We ran DFT-PBEsol on Y2In [P63/mmc] (+2.4% uniaxial strain along [1-100]) and found that its average volume per atom is 27.4 Å^3/atom. Experimentally, unstrained Y2In (P63/mmc) has a volume of 28.26 Å³/atom (diffraction).